PbSb2O6-type manganese(II) antimonate by HISS -> maximum local spin moment 4.571 μ_B; vs observed: MnSb2O6 (P321): ordered moment 4.12 μB (for Mn, 6 K, neutron powder diffraction)
ZnVF6 in R-3m, No. 166 by r2SCAN-L -> maximum local spin moment 0.930 μ_B
LiRuF6 in P312, No. 149, (11-20)-plane biaxial strain: +3%, cell clamped out of plane by r2SCAN+D3(BJ) -> maximum local spin moment 1.835 μ_B, ΔE vs. the undeformed cell 5.229 meV/atom, mean biaxial stress (tension positive) 2.204 GPa
Mn3ZnS2Te2 in R3m, No. 160 by hybrid DFT (HSE06) (remark: not the ground state) -> maximum local spin moment 4.604 μ_B
NaMoAl2F6 in Fm-3m by HISS -> maximum local spin moment 2.000 μ_B
manganese(II) telluride in Cmc21, No. 36 by MN15-L -> maximum local spin moment 4.521 μ_B; vs observed: MnTe (NiAs type, P63/mmc): ordered moment 5 μB (for Mn)
Rb2MoF4Br2 in I4/mmm, No. 139 by BEEF-vdW -> maximum local spin moment 1.673 μ_B
BaNi2Ti2O7 in I4/mmm, No. 139 by hybrid DFT (HSE06) (remark: not the ground state) -> maximum local spin moment 1.733 μ_B
InNiF6 in R-3, No. 148, ε_[0001] = +3%, uniaxial by DFT (r2SCAN) -> maximum local spin moment 2.247 μ_B, ΔE vs. the undeformed cell 2.305 meV/atom, longitudinal stress in uniaxial tension (+) or compression (−) 2.024 GPa
Ba3NiO4 in R-3c, No. 167, ε_[11-20] = -2.4%, uniaxial by DFT (PBEsol) -> maximum local spin moment 1.224 μ_B, ΔE vs. the undeformed cell 3.855 meV/atom, longitudinal stress in uniaxial tension (+) or compression (−) -2.964 GPa
hexagonal Gd2O3 in P-3m1, +1.12% shear strain between [1-100] and [0001] by hybrid DFT (HSE06) -> maximum local spin moment 6.921 μ_B, ΔE vs. the undeformed cell 0.437 meV/atom, τ 0.880 GPa
Mn2YBiO6 in R3, No. 146, using the Mg2YBiO6 cell parameters by DFT (LDA) -> maximum local spin moment 3.840 μ_B
Ba2LaRuO6 in R-3, -0.75% biaxial strain in the (0001) plane by HLE17 (remark: not the ground state) -> maximum local spin moment 2.124 μ_B; vs observed: unstrained Ba2LaRuO6 (P-1): ordered moment 1.96 μB (powder, for Ru, neutron diffraction)
CuFe2IO6 in R3, No. 146 by DFT (r2SCAN) -> maximum local spin moment 3.856 μ_B
ilmenite nickel titanium oxide, ε_[0001] = -1%, uniaxial by B3LYP (remark: not the ground state) -> maximum local spin moment 1.710 μ_B, ΔE vs. the undeformed cell 0.769 meV/atom, longitudinal stress in uniaxial tension (+) or compression (−) -2.359 GPa; vs observed: unstrained NiTiO3 (trigonal, R-3): ordered moment 2.2 μB (for Ni, 4.2 K)
Cd2MnS3 in P63mc, No. 186, +1% (11-20) biaxial strain by r2SCAN+rVV10 (remark: not the ground state) -> maximum local spin moment 4.470 μ_B